Relaxed structures from a DFT study of interstitial Co in SrBi2Ta2O9 (Cmc21)

They can include metastable forms and reference structures, such as a clean host or a free molecule. Learned potentials proposed many of the starting structures, and made any amorphous part.

A periodic cell (Bi36CoO162Sr18Ta36, charge +3, atomic moments summing to 1.9 μB), relaxed in r2SCAN with forces of up to 0.10 eV/Å left:
253
Lattice="12.5713 8.3291 0 12.5713 -8.3291 0 0 0 -16.6749" pbc="T T T"
Bi 17.607 -1.257 -16.296
Bi 7.557 -1.219 -16.29
Bi 5.043 1.534 -16.305
Bi 20.107 1.535 -16.282
Bi 7.556 4.292 -16.289
Bi 17.585 4.344 -16.277
O 10.423 -2.688 -15.531
O 14.687 -2.706 -15.529
O 2.117 0.076 -15.52
O 23.024 0.083 -15.548
O 14.697 2.847 -15.519
O 10.468 2.855 -15.523
O 10.834 -5.491 -15.406
O 14.279 -5.502 -15.402
O 14.278 0.047 -15.399
O 10.882 0.053 -15.395
O 10.871 5.606 -15.392
O 14.275 5.603 -15.401
O 6.305 -2.687 -15.1
O 18.86 -2.703 -15.111
O 6.276 0.082 -15.098
O 18.869 0.08 -15.127
O 6.304 2.852 -15.107
O 18.845 2.865 -15.123
O 12.567 -7.178 -14.093
O 12.571 -1.643 -14.09
O 8.625 -0.999 -14.099
O 16.529 -1.024 -14.116
O 21.178 1.744 -14.123
O 3.961 1.771 -14.103
O 12.578 3.917 -14.084
O 8.629 4.542 -14.1
O 16.529 4.541 -14.122
Sr 12.569 -4.168 -13.984
Ta 10.474 -1.369 -14.002
Ta 14.673 -1.384 -14.013
Ta 2.115 1.398 -14.009
Sr 12.581 1.392 -13.982
Ta 23.035 1.394 -14.014
Ta 10.479 4.165 -14.001
Ta 14.677 4.173 -14.006
Sr 12.583 6.949 -13.979
Bi 17.605 -4.36 -13.53
Bi 7.543 -4.34 -13.527
Bi 5.038 -1.554 -13.534
Bi 20.146 -1.585 -13.539
Bi 7.557 1.205 -13.523
Bi 17.596 1.192 -13.532
O 10.451 -2.864 -12.751
O 23.027 -0.096 -12.762
O 14.685 -2.863 -12.744
O 2.125 -0.081 -12.74
O 10.455 2.685 -12.74
O 14.692 2.693 -12.736
O 10.853 -5.618 -12.625
O 14.276 -5.612 -12.625
O 10.88 -0.06 -12.613
O 14.274 -0.062 -12.623
O 10.886 5.489 -12.619
O 14.283 5.496 -12.621
O 6.305 -2.871 -12.336
O 18.864 -2.878 -12.331
O 6.276 -0.093 -12.324
O 18.883 -0.107 -12.35
O 6.314 2.683 -12.326
O 18.85 2.663 -12.345
O 8.612 -4.563 -11.329
O 16.532 -4.543 -11.329
O 12.564 -3.943 -11.31
O 3.961 -1.79 -11.318
O 21.199 -1.782 -11.345
O 8.627 0.98 -11.328
O 16.522 0.986 -11.311
O 12.566 1.633 -11.298
O 12.581 7.186 -11.307
Sr 12.572 -6.949 -11.22
Ta 10.463 -4.177 -11.24
Ta 14.68 -4.188 -11.242
Sr 12.575 -1.412 -11.214
Ta 10.472 1.37 -11.231
Ta 14.672 1.366 -11.232
Sr 12.582 4.153 -11.212
Ta 10.477 6.922 -11.241
Ta 14.681 6.925 -11.234
Bi 17.61 -1.301 -10.83
Bi 7.554 -1.229 -10.76
Bi 5.05 1.548 -10.761
Bi 20.109 1.547 -10.807
Bi 7.564 4.333 -10.761
Bi 17.583 4.362 -10.771
O 10.458 -2.693 -9.972
O 14.658 -2.718 -9.962
O 2.139 0.069 -9.954
O 23.029 0.083 -9.983
O 14.688 2.84 -9.951
O 10.417 2.862 -9.962
O 14.284 -5.511 -9.851
O 14.265 5.6 -9.85
O 10.862 -5.498 -9.844
O 14.254 0.045 -9.842
O 10.883 0.053 -9.835
O 10.879 5.609 -9.845
O 18.851 -2.705 -9.566
O 6.275 0.066 -9.551
O 18.842 0.062 -9.618
O 6.326 2.85 -9.556
O 18.814 2.814 -9.577
O 6.323 -2.724 -9.549
O 8.621 -0.998 -8.557
O 16.515 -1.037 -8.63
O 16.52 4.553 -8.579
O 12.587 -7.177 -8.537
Ta 10.478 -6.93 -8.479
Sr 12.584 -4.167 -8.466
O 12.573 -1.641 -8.501
Ta 10.465 -1.368 -8.466
Ta 14.659 -1.392 -8.465
Ta 2.113 1.401 -8.464
O 3.966 1.784 -8.541
O 21.192 1.759 -8.497
O 12.558 3.927 -8.534
Ta 10.479 4.173 -8.469
Ta 14.676 4.185 -8.46
O 8.634 4.648 -8.515
Sr 12.587 6.957 -8.453
Sr 12.581 1.401 -8.433
Bi 17.461 1.147 -8.28
Bi 7.464 -4.414 -7.981
Bi 17.615 -4.376 -8.009
Bi 5.059 -1.554 -8
Bi 20.102 -1.584 -7.963
Bi 7.561 1.198 -7.982
O 10.415 -2.877 -7.204
O 14.698 -2.857 -7.175
O 2.108 -0.062 -7.171
O 23.04 -0.086 -7.203
O 10.448 2.698 -7.19
O 14.662 2.719 -7.175
O 10.887 -5.639 -7.054
O 14.287 -5.591 -7.068
O 10.868 -0.06 -7.06
O 14.316 -0.05 -7.071
O 10.907 5.491 -7.058
O 14.281 5.514 -7.067
O 18.62 2.629 -6.866
O 6.294 -2.88 -6.774
O 18.817 -2.836 -6.756
O 6.282 -0.087 -6.772
O 18.653 0 -6.799
O 6.328 2.697 -6.777
O 8.677 -4.699 -5.757
O 16.558 -4.519 -5.753
O 12.558 -3.914 -5.758
O 3.965 -1.728 -5.763
O 21.206 -1.729 -5.817
O 8.619 0.998 -5.767
O 16.526 1.068 -5.754
Sr 12.611 -6.96 -5.685
Ta 14.72 -4.19 -5.681
Ta 10.573 -4.129 -5.694
Ta 2.104 -1.392 -5.676
Sr 12.599 -1.365 -5.657
Ta 10.462 1.375 -5.679
Ta 14.665 1.385 -5.678
O 12.583 1.615 -5.746
Sr 12.595 4.142 -5.654
Ta 10.505 6.882 -5.707
O 12.578 7.187 -5.726
Co 18.473 1.447 -5.456
Bi 21.115 1.505 -5.252
Bi 17.522 -1.419 -5.21
Bi 7.553 -1.221 -5.176
Bi 5.083 1.541 -5.21
Bi 7.554 4.319 -5.181
Bi 17.511 4.46 -5.201
O 22.977 0.153 -4.497
O 10.441 -2.687 -4.426
O 14.674 -2.713 -4.409
O 2.12 0.081 -4.395
O 10.46 2.869 -4.417
O 14.677 2.856 -4.397
O 10.886 -5.511 -4.304
O 14.278 -5.509 -4.288
O 14.294 0.049 -4.287
O 10.87 0.063 -4.282
O 10.865 5.632 -4.268
O 14.297 5.599 -4.291
O 18.722 0.135 -4.201
O 18.686 2.725 -4.211
O 6.294 -2.699 -3.988
O 18.843 -2.693 -4
O 6.283 0.084 -3.989
O 6.333 2.859 -3.994
O 21.26 1.757 -3.13
O 12.562 -7.224 -2.998
O 12.57 -1.625 -2.99
O 16.532 -1.084 -2.993
O 8.623 -1.018 -2.996
O 3.987 1.756 -2.972
O 12.572 3.933 -2.971
O 8.627 4.56 -2.995
O 16.529 4.559 -2.979
Sr 12.6 -4.131 -2.875
Ta 10.478 -1.365 -2.894
Ta 14.672 -1.381 -2.896
Ta 2.158 1.401 -2.896
Sr 12.582 1.395 -2.877
Ta 10.486 4.164 -2.888
Ta 14.686 4.171 -2.888
Sr 12.612 6.905 -2.864
Ta 10.62 -6.942 -2.831
Bi 17.62 -4.354 -2.393
Bi 7.527 -4.344 -2.352
Bi 5.046 -1.562 -2.39
Bi 20.171 -1.619 -2.352
Bi 7.56 1.202 -2.397
Bi 17.544 1.165 -2.346
O 10.48 -2.868 -1.651
O 23.029 -0.116 -1.663
O 14.653 -2.871 -1.629
O 2.115 -0.078 -1.625
O 10.459 2.685 -1.63
O 14.695 2.69 -1.625
O 10.897 -5.625 -1.492
O 14.251 -5.621 -1.515
O 10.875 -0.061 -1.499
O 14.282 -0.063 -1.509
O 10.885 5.482 -1.497
O 14.276 5.494 -1.498
O 18.823 2.65 -1.254
O 6.329 -2.873 -1.201
O 18.873 -2.905 -1.204
O 6.285 -0.098 -1.199
O 18.874 -0.128 -1.244
O 6.315 2.668 -1.201
O 8.625 -4.531 -0.342
O 21.206 -1.775 -0.268
O 16.522 -4.55 -0.234
O 12.55 -3.929 -0.182
O 3.962 -1.771 -0.21
O 8.627 1.003 -0.204
O 16.526 0.989 -0.236
O 12.585 1.621 -0.193
O 12.571 7.182 -0.193
Ta 14.68 -4.183 -0.12
Ta 10.488 -4.149 -0.107
Sr 12.583 -1.396 -0.092
Ta 10.473 1.371 -0.108
Ta 14.665 1.371 -0.109
Sr 12.582 4.145 -0.085
Ta 10.498 6.907 -0.103
Ta 14.684 6.922 -0.112
Sr 12.602 -6.955 -0.042

A periodic cell (Bi36CoO162Sr18Ta36, charge +1), relaxed in r2SCAN:
253
Lattice="12.5713 8.3291 0 12.5713 -8.3291 0 0 0 -16.6749" pbc="T T T"
Bi 7.559 -1.229 -16.318
Bi 17.599 -1.212 -16.316
Bi 5.049 1.544 -16.311
Bi 20.112 1.562 -16.327
Bi 7.555 4.324 -16.308
Bi 17.608 4.329 -16.333
O 10.434 -2.705 -15.523
O 14.703 -2.696 -15.525
O 2.131 0.071 -15.525
O 23.032 0.059 -15.507
O 10.45 2.844 -15.511
O 14.663 2.847 -15.516
O 10.863 -5.511 -15.405
O 14.3 -5.506 -15.396
O 10.878 0.043 -15.398
O 14.235 0.042 -15.392
O 10.874 5.596 -15.405
O 14.269 5.604 -15.4
O 6.298 -2.691 -15.137
O 18.86 -2.692 -15.115
O 6.285 0.078 -15.117
O 18.88 0.079 -15.117
O 6.317 2.857 -15.119
O 18.852 2.862 -15.132
O 12.587 -7.184 -14.087
O 12.565 -1.656 -14.085
O 8.623 -1.008 -14.114
O 16.518 -0.995 -14.103
O 3.973 1.762 -14.109
O 21.193 1.757 -14.104
O 12.567 3.918 -14.08
O 16.525 4.538 -14.127
O 8.631 4.559 -14.102
Ta 10.471 -6.933 -14.015
Sr 12.574 -4.174 -13.998
Ta 10.474 -1.382 -14.011
Ta 14.669 -1.377 -14.017
Ta 2.125 1.391 -14.013
Sr 12.57 1.397 -13.987
Ta 10.479 4.17 -14.004
Ta 14.68 4.173 -14.014
Sr 12.579 6.95 -13.987
Bi 5.044 -1.573 -13.552
Bi 17.606 1.191 -13.554
Bi 7.554 -4.351 -13.542
Bi 17.626 -4.349 -13.539
Bi 20.136 -1.575 -13.55
Bi 7.557 1.195 -13.535
O 10.449 -2.863 -12.74
O 14.682 -2.858 -12.745
O 2.139 -0.088 -12.741
O 23.047 -0.079 -12.734
O 10.45 2.692 -12.735
O 14.689 2.695 -12.737
O 10.877 -5.611 -12.625
O 14.29 -5.614 -12.625
O 10.878 -0.062 -12.619
O 14.257 -0.061 -12.621
O 10.887 5.498 -12.62
O 14.274 5.495 -12.625
O 6.31 -2.879 -12.356
O 18.868 -2.872 -12.339
O 6.275 -0.099 -12.337
O 18.893 -0.089 -12.334
O 6.324 2.682 -12.336
O 18.865 2.659 -12.348
O 8.622 -4.567 -11.344
O 16.542 -4.531 -11.337
O 12.572 -3.945 -11.303
O 3.963 -1.813 -11.333
O 21.208 -1.776 -11.335
O 8.631 0.976 -11.333
O 16.52 0.979 -11.327
O 12.567 1.635 -11.3
O 12.593 7.189 -11.298
Sr 12.584 -6.949 -11.223
Ta 10.47 -4.184 -11.242
Ta 14.69 -4.185 -11.248
Sr 12.575 -1.415 -11.218
Ta 10.476 1.368 -11.232
Ta 14.675 1.363 -11.238
Sr 12.584 4.15 -11.216
Ta 10.485 6.925 -11.233
Ta 14.686 6.92 -11.236
Bi 17.602 -1.257 -10.788
Bi 7.55 -1.222 -10.764
Bi 20.093 1.545 -10.806
Bi 5.057 1.568 -10.758
Bi 7.57 4.36 -10.758
Bi 17.586 4.365 -10.768
O 10.471 -2.704 -9.963
O 14.671 -2.712 -9.965
O 2.169 0.064 -9.957
O 23.033 0.072 -9.957
O 14.698 2.834 -9.956
O 10.425 2.854 -9.958
O 14.302 -5.507 -9.855
O 10.858 -5.511 -9.845
O 10.89 0.05 -9.84
O 14.26 0.046 -9.842
O 10.897 5.602 -9.846
O 14.275 5.594 -9.849
O 6.313 -2.708 -9.56
O 18.858 -2.684 -9.559
O 6.284 0.083 -9.561
O 18.845 0.085 -9.584
O 18.822 2.814 -9.562
O 6.33 2.871 -9.557
O 12.612 -7.18 -8.562
O 8.629 -0.997 -8.562
O 16.526 -1.027 -8.622
O 16.53 4.54 -8.591
Ta 10.502 -6.931 -8.463
Sr 12.602 -4.16 -8.473
O 12.586 -1.634 -8.501
Ta 10.474 -1.373 -8.463
Ta 14.675 -1.389 -8.463
Ta 2.125 1.399 -8.464
O 3.977 1.791 -8.544
O 12.578 3.912 -8.534
Ta 10.483 4.173 -8.462
Ta 14.682 4.172 -8.461
O 8.645 4.641 -8.528
Sr 12.587 1.392 -8.427
O 21.214 1.738 -8.412
Sr 12.602 6.95 -8.445
Bi 17.519 1.21 -8.164
Bi 7.472 -4.385 -7.955
Bi 17.631 -4.35 -7.997
Bi 5.042 -1.549 -7.982
Bi 7.571 1.204 -7.982
Bi 20.103 -1.552 -7.943
O 10.438 -2.859 -7.191
O 14.719 -2.86 -7.184
O 2.124 -0.062 -7.175
O 23.134 -0.09 -7.181
O 10.446 2.697 -7.184
O 14.685 2.705 -7.172
O 10.95 -5.608 -7.077
O 14.288 -5.595 -7.067
O 10.877 -0.062 -7.067
O 14.335 -0.053 -7.058
O 10.922 5.477 -7.061
O 14.316 5.495 -7.067
O 6.295 -2.855 -6.771
O 18.837 -2.831 -6.762
O 6.282 -0.08 -6.785
O 18.73 0.02 -6.762
O 6.338 2.703 -6.777
O 18.618 2.732 -6.813
O 8.685 -4.649 -5.793
O 16.56 -4.522 -5.755
O 12.579 -3.885 -5.771
O 3.981 -1.71 -5.785
O 21.236 -1.691 -5.806
O 8.626 0.983 -5.792
O 12.623 7.147 -5.765
Sr 12.625 -6.983 -5.678
Ta 14.722 -4.189 -5.682
Ta 10.592 -4.144 -5.691
Ta 2.12 -1.401 -5.673
Sr 12.6 -1.362 -5.656
O 16.535 1.076 -5.673
Ta 10.475 1.369 -5.676
Ta 14.692 1.379 -5.663
O 12.571 1.608 -5.749
Sr 12.61 4.131 -5.655
Ta 10.541 6.885 -5.687
Co 18.73 1.44 -5.403
Bi 21.098 1.491 -5.432
Bi 17.521 -1.332 -5.164
Bi 7.541 -1.233 -5.203
Bi 5.082 1.544 -5.21
Bi 7.549 4.329 -5.178
Bi 17.514 4.356 -5.229
O 10.447 -2.709 -4.407
O 14.668 -2.71 -4.413
O 23.173 -0.004 -4.359
O 2.111 0.079 -4.398
O 10.453 2.834 -4.394
O 14.668 2.862 -4.391
O 10.956 -5.512 -4.31
O 14.281 -5.505 -4.29
O 10.866 0.042 -4.285
O 14.282 0.051 -4.272
O 10.907 5.561 -4.304
O 14.306 5.6 -4.282
O 18.729 0.098 -4.064
O 6.3 -2.746 -4.015
O 18.834 -2.696 -3.999
O 6.281 0.068 -4.009
O 18.588 2.783 -4.033
O 6.341 2.855 -4.002
O 21.289 1.738 -3.214
O 12.566 -1.634 -2.984
O 16.516 -1.122 -3
O 8.618 -1.028 -2.998
O 3.99 1.755 -2.994
O 8.633 4.569 -3.018
O 12.596 -7.187 -2.938
Ta 10.596 -6.942 -2.864
Ta 10.469 -1.38 -2.892
Ta 14.654 -1.391 -2.891
Ta 2.154 1.399 -2.894
Sr 12.573 1.388 -2.869
O 12.572 3.911 -2.949
Ta 10.48 4.165 -2.893
Ta 14.673 4.167 -2.876
O 16.511 4.568 -2.948
Sr 12.592 6.931 -2.881
Sr 12.604 -4.149 -2.85
Bi 7.433 -4.422 -2.562
Bi 17.559 1.187 -2.455
Bi 17.621 -4.35 -2.397
Bi 5.029 -1.602 -2.41
Bi 20.125 -1.565 -2.394
Bi 7.555 1.18 -2.404
O 10.483 -2.862 -1.624
O 14.647 -2.873 -1.625
O 2.139 -0.088 -1.633
O 23.024 -0.06 -1.6
O 10.442 2.697 -1.616
O 14.707 2.68 -1.613
O 10.881 -5.607 -1.505
O 14.291 -5.62 -1.506
O 10.871 -0.062 -1.508
O 14.29 -0.067 -1.498
O 10.88 5.505 -1.516
O 14.249 5.491 -1.494
O 6.313 -2.923 -1.259
O 18.831 2.62 -1.266
O 18.868 -2.892 -1.222
O 6.276 -0.118 -1.212
O 18.854 -0.116 -1.238
O 6.321 2.666 -1.213
O 21.2 -1.768 -0.258
O 8.618 -4.581 -0.243
O 16.533 -4.543 -0.235
O 12.579 -3.948 -0.163
O 3.953 -1.8 -0.236
O 8.627 0.978 -0.22
O 12.561 1.621 -0.196
O 12.575 7.192 -0.196
Sr 12.595 -6.944 -0.063
Ta 10.443 -4.178 -0.115
Ta 14.68 -4.182 -0.111
Sr 12.567 -1.417 -0.091
O 16.516 0.971 -0.112
Ta 10.478 1.368 -0.11
Ta 14.682 1.361 -0.101
Sr 12.57 4.14 -0.087
Ta 10.485 6.917 -0.111
Ta 14.677 6.918 -0.12

A periodic cell (Bi36CoO162Sr18Ta36, charge +2, atomic moments summing to 1 μB), relaxed in r2SCAN:
253
Lattice="12.5713 8.3291 0 12.5713 -8.3291 0 0 0 -16.6749" pbc="T T T"
Bi 7.558 -1.221 -16.303
Bi 17.597 -1.238 -16.299
Bi 5.042 1.539 -16.307
Bi 20.103 1.54 -16.298
Bi 7.553 4.306 -16.294
Bi 17.593 4.341 -16.297
O 10.419 -2.699 -15.528
O 14.685 -2.705 -15.525
O 2.119 0.074 -15.521
O 23.026 0.07 -15.527
O 10.459 2.849 -15.517
O 14.684 2.845 -15.515
O 10.834 -5.501 -15.408
O 14.278 -5.506 -15.399
O 10.877 0.046 -15.396
O 14.254 0.042 -15.394
O 10.873 5.6 -15.397
O 14.271 5.603 -15.401
O 6.302 -2.687 -15.115
O 18.858 -2.699 -15.107
O 6.278 0.082 -15.105
O 18.871 0.077 -15.116
O 6.306 2.854 -15.11
O 18.847 2.864 -15.126
O 12.57 -7.179 -14.09
O 12.562 -1.652 -14.086
O 8.621 -1.002 -14.105
O 16.52 -1.014 -14.108
O 21.179 1.746 -14.111
O 3.961 1.769 -14.108
O 12.575 3.916 -14.081
O 8.63 4.547 -14.099
O 16.526 4.541 -14.127
Sr 12.566 -4.172 -13.99
Ta 10.471 -1.376 -14.006
Ta 14.667 -1.382 -14.013
Ta 2.115 1.396 -14.011
Sr 12.573 1.394 -13.984
Ta 23.034 1.394 -14.013
Ta 10.479 4.167 -14.004
Ta 14.676 4.173 -14.01
Sr 12.581 6.95 -13.985
Bi 17.612 -4.352 -13.533
Bi 7.545 -4.345 -13.53
Bi 5.043 -1.558 -13.54
Bi 20.138 -1.579 -13.538
Bi 7.554 1.202 -13.527
Bi 17.596 1.192 -13.533
O 10.444 -2.868 -12.748
O 14.681 -2.863 -12.744
O 2.126 -0.084 -12.742
O 23.031 -0.09 -12.749
O 10.457 2.687 -12.739
O 14.693 2.693 -12.737
O 10.859 -5.615 -12.626
O 14.277 -5.612 -12.626
O 10.876 -0.063 -12.615
O 14.263 -0.062 -12.623
O 10.886 5.492 -12.621
O 14.279 5.496 -12.624
O 6.305 -2.874 -12.343
O 18.862 -2.875 -12.331
O 6.275 -0.095 -12.329
O 18.886 -0.099 -12.337
O 6.317 2.686 -12.329
O 18.855 2.66 -12.343
O 8.612 -4.564 -11.333
O 16.532 -4.542 -11.334
O 12.564 -3.941 -11.305
O 3.961 -1.797 -11.325
O 21.203 -1.783 -11.34
O 8.628 0.984 -11.329
O 16.522 0.979 -11.324
O 12.57 1.632 -11.297
O 12.583 7.189 -11.305
Sr 12.576 -6.948 -11.224
Ta 10.462 -4.179 -11.239
Ta 14.682 -4.185 -11.244
Sr 12.575 -1.412 -11.212
Ta 10.474 1.369 -11.231
Ta 14.674 1.365 -11.234
Sr 12.584 4.151 -11.216
Ta 10.48 6.922 -11.237
Ta 14.681 6.925 -11.235
Bi 17.61 -1.271 -10.795
Bi 7.553 -1.221 -10.756
Bi 20.103 1.548 -10.799
Bi 5.051 1.562 -10.756
Bi 7.565 4.343 -10.763
Bi 17.582 4.369 -10.763
O 10.459 -2.696 -9.97
O 14.67 -2.713 -9.964
O 2.148 0.069 -9.958
O 23.024 0.077 -9.97
O 14.698 2.838 -9.956
O 10.424 2.86 -9.963
O 14.287 -5.509 -9.853
O 14.269 5.598 -9.852
O 10.857 -5.506 -9.846
O 14.264 0.043 -9.842
O 10.885 0.052 -9.838
O 10.889 5.605 -9.847
O 6.316 -2.712 -9.552
O 18.86 -2.698 -9.559
O 6.281 0.079 -9.552
O 18.853 0.071 -9.591
O 18.816 2.812 -9.565
O 6.324 2.864 -9.555
O 12.594 -7.181 -8.55
O 8.625 -0.992 -8.56
O 16.527 -1.031 -8.6
O 16.525 4.557 -8.585
Ta 10.49 -6.931 -8.473
Sr 12.59 -4.161 -8.469
O 12.576 -1.639 -8.505
Ta 10.469 -1.37 -8.462
Ta 14.673 -1.387 -8.461
Ta 2.118 1.403 -8.464
O 3.969 1.787 -8.545
O 12.57 3.918 -8.537
Ta 10.487 4.173 -8.465
Ta 14.683 4.179 -8.46
O 8.643 4.647 -8.517
Sr 12.586 1.394 -8.43
O 21.202 1.753 -8.443
Sr 12.597 6.953 -8.45
Bi 17.511 1.196 -8.197
Bi 7.459 -4.391 -7.961
Bi 17.625 -4.346 -7.997
Bi 20.121 -1.578 -7.955
Bi 5.052 -1.529 -7.992
Bi 7.567 1.216 -7.978
O 10.42 -2.872 -7.198
O 14.7 -2.86 -7.179
O 2.112 -0.061 -7.177
O 23.078 -0.084 -7.186
O 10.453 2.696 -7.19
O 14.679 2.71 -7.176
O 10.917 -5.626 -7.064
O 14.282 -5.593 -7.069
O 10.872 -0.062 -7.062
O 14.314 -0.053 -7.066
O 10.921 5.484 -7.062
O 14.301 5.503 -7.067
O 6.303 -2.836 -6.767
O 18.832 -2.822 -6.759
O 6.281 -0.065 -6.777
O 6.334 2.712 -6.775
O 18.57 2.752 -6.828
O 18.768 0.076 -6.749
O 8.677 -4.693 -5.78
O 16.555 -4.52 -5.756
O 12.561 -3.9 -5.763
O 3.977 -1.7 -5.784
O 21.226 -1.72 -5.807
O 8.623 1.004 -5.779
Sr 12.619 -6.975 -5.681
Ta 14.718 -4.188 -5.681
Ta 10.579 -4.14 -5.692
Ta 2.116 -1.395 -5.676
Sr 12.599 -1.364 -5.658
O 16.532 1.047 -5.742
Ta 10.469 1.374 -5.677
Ta 14.683 1.38 -5.673
O 12.581 1.613 -5.746
Sr 12.609 4.136 -5.651
Ta 10.529 6.879 -5.694
O 12.603 7.164 -5.749
Co 18.598 1.478 -5.402
Bi 21.102 1.481 -5.378
Bi 17.531 -1.351 -5.156
Bi 7.546 -1.221 -5.189
Bi 5.079 1.551 -5.21
Bi 7.552 4.332 -5.175
Bi 17.527 4.421 -5.23
O 10.434 -2.703 -4.417
O 14.669 -2.713 -4.41
O 2.114 0.08 -4.395
O 23.088 0.063 -4.428
O 10.461 2.852 -4.405
O 14.685 2.853 -4.393
O 10.919 -5.516 -4.313
O 14.276 -5.507 -4.289
O 14.293 0.05 -4.279
O 10.869 0.052 -4.284
O 10.893 5.592 -4.285
O 14.313 5.598 -4.286
O 18.711 0.129 -4.085
O 18.662 2.772 -4.131
O 6.303 -2.709 -3.996
O 18.84 -2.69 -3.989
O 6.279 0.083 -3.997
O 6.333 2.863 -3.995
O 21.274 1.728 -3.21
O 12.575 -7.207 -2.968
O 12.567 -1.632 -2.99
O 16.521 -1.111 -2.994
O 8.619 -1.017 -2.992
O 3.982 1.76 -2.982
O 12.576 3.921 -2.96
O 8.634 4.567 -3.004
Ta 10.6 -6.948 -2.856
Sr 12.596 -4.144 -2.863
Ta 10.47 -1.37 -2.894
Ta 14.655 -1.388 -2.892
Ta 2.151 1.4 -2.894
Sr 12.58 1.393 -2.872
Ta 10.487 4.164 -2.889
Ta 14.692 4.167 -2.881
O 16.53 4.556 -2.947
Sr 12.605 6.916 -2.871
Bi 7.491 -4.377 -2.429
Bi 17.617 -4.35 -2.396
Bi 5.042 -1.581 -2.406
Bi 20.15 -1.589 -2.366
Bi 7.555 1.195 -2.399
Bi 17.549 1.171 -2.389
O 10.481 -2.863 -1.64
O 14.644 -2.873 -1.625
O 2.127 -0.082 -1.627
O 23.022 -0.089 -1.631
O 10.453 2.689 -1.623
O 14.699 2.683 -1.616
O 10.878 -5.621 -1.506
O 14.265 -5.621 -1.509
O 10.874 -0.063 -1.502
O 14.282 -0.068 -1.502
O 10.885 5.491 -1.504
O 14.268 5.492 -1.496
O 18.828 2.632 -1.259
O 6.325 -2.895 -1.225
O 18.869 -2.899 -1.208
O 6.28 -0.107 -1.205
O 18.86 -0.125 -1.227
O 6.313 2.668 -1.204
O 8.616 -4.549 -0.328
O 21.203 -1.775 -0.257
O 16.521 -4.548 -0.228
O 12.552 -3.942 -0.177
O 3.959 -1.783 -0.213
O 8.627 0.992 -0.21
O 16.517 0.97 -0.174
O 12.573 1.619 -0.19
O 12.572 7.187 -0.193
Sr 12.591 -6.95 -0.055
Ta 10.464 -4.164 -0.116
Ta 14.675 -4.185 -0.115
Sr 12.571 -1.408 -0.089
Ta 10.476 1.369 -0.109
Ta 14.672 1.365 -0.103
Sr 12.58 4.142 -0.088
Ta 10.492 6.912 -0.106
Ta 14.682 6.92 -0.116
